First-principles data

crystal & space group & case & functional & mean atomic volume [Å^3/atom] & measured \\
\hline
Cu$_{4}$Y$_{3}$Ge$_{4}$ & Immm & uniaxially strained by +1.5% along [001] & PBEsol & 17.2 & - \\
Cr$_{3}$MoNbC$_{2}$ & Cm & uniaxially strained by -2% along [001] & HSE06 & 10.4 & - \\
Pd$_{4}$PtCo$_{4}$ & I4/mmm & - & PBEsol & 12.9 & - \\
antifluorite K2O & Fm-3m & - & r²SCAN & 21.5 & volume 22.22 Å³/atom (diffraction) \\
In$_{4}$AsSb$_{3}$ & Fmm2 & - & PET-OMat-S (machine-learned potential) & 34.7 & - \\
MgCu2SiSe4 & I-42m & - & rev-vdW-DF2 & 22.2 & MgCu2SiSe4 (Pmn21): volume 21.98 Å³/atom (293 K, diffraction) \\
SnIn$_{2}$S & I-42d & +1.5% (001) biaxial strain & GAM & 35.1 & - \\
Al$_{3}$Ni$_{3}$RuTi & Amm2 & uniaxially strained by +1.6% along [100] & SevenNet-l3i5 (machine-learned potential) & 13.0 & - \\
Rh$_{8}$Ge & I4/mmm & -3% (110) biaxial strain & PBEsol & 13.3 & - \\
Mo$_{3}$Ru$_{5}$ & P4/mmm & - & PBEsol & 14.5 & - \\
Ga$_{4}$CuIrBa$_{2}$ & Amm2 & - & r²SCAN & 23.1 & - \\
Nb$_{2}$Ti$_{2}$CN & P3m1 & - & r²SCAN & 13.3 & - \\
CdLi$_{2}$SiS$_{2}$Te$_{2}$ & C2 & - & PET-OMat-S (machine-learned potential) & 25.5 & - \\
Al$_{5}$NiAgRh & P3m1 & - & r²SCAN & 15.1 & - \\
SnPTe$_{3}$ & P-1 & - & PBEsol & 29.2 & - \\
Nb$_{5}$B$_{6}$ & Cmmm & - & MACE-MPA-0 (machine-learned potential) & 11.0 & - \\
SrC$_{2}$ & P-1 & initial space group P-1, form 2 & MACE-MPA-0+D3(BJ) (machine-learned potential) & 18.5 & SrC2 (I4/mmm): volume 19.09 Å³/atom (diffraction) \\
zinc-blende IrN & - & - & PET-OMat-S (machine-learned potential) & 12.5 & - \\
NpCuPO & P4/nmm & +2.4% uniaxial strain along [001] & PET-OMat-S (machine-learned potential) & 14.7 & unstrained NpCuPO (P4/nmm): volume 14.57 Å³/atom (100 K, diffraction) \\
Zn$_{7}$CdO$_{8}$ & P3m1 & +2% (11-20) biaxial strain & r²SCAN & 12.6 & - \\
Pd$_{3}$Pt$_{2}$Si$_{4}$ & P3m1 & - & r²SCAN+rVV10 & 16.0 & - \\
SnGeSi$_{3}$ & C2/m & - & PBEsol & 23.1 & - \\
Sr2Li2STeF2 & P4mm & - & LDA & 18.4 & - \\
Ru$_{10}$TiTa & Pmmm & - & PBEsol & 13.9 & - \\
CaLa2TiP4 & P2/m & - & PBEsol & 22.4 & - \\
Au$_{6}$CsFrSe$_{4}$ & C2/m & +1.6% (010) biaxial strain & HSE06 & 35.4 & - \\
XeF$_{2}$ & I4/mmm & - & HSE06+D3 & 23.0 & - \\
C$_{14}$H$_{4}$Br$_{10}$ & P-1 & at 1 GPa & PET-OMat-S+D3(BJ) (machine-learned potential) & 16.2 & C14H4Br10 (P-1) at ambient pressure: volume 17.65 Å³/atom (273 K, diffraction) \\
CrV$_{6}$Ge & Pm-3 & - & MACE-MPA-0 (machine-learned potential) & 12.9 & - \\
Sc$_{3}$AsS$_{3}$ & Cm & - & PBEsol & 27.9 & - \\
alpha-tetrathiafulvalene (C$_{6}$H$_{4}$S$_{4}$) & - & - & r²SCAN+D3(BJ) & 13.5 & volume 14.38 Å³/atom (290 K, diffraction) \\
W4CuAgGa2 & Pm & - & HSEsol & 15.1 & - \\